First-principles data

SnTe (tin telluride) in I4$_{1}$md, No. 109 / BLYP / theoretical band gap 0.00 eV [experiment: SnTe (Fm-3m): band gap 0.2 eV]
MoRh in Cmmm / GGA-PBEsol / theoretical band gap 0.00 eV [experiment: MoRh (phase not stated): band gap 0 eV (a metal, no gap)]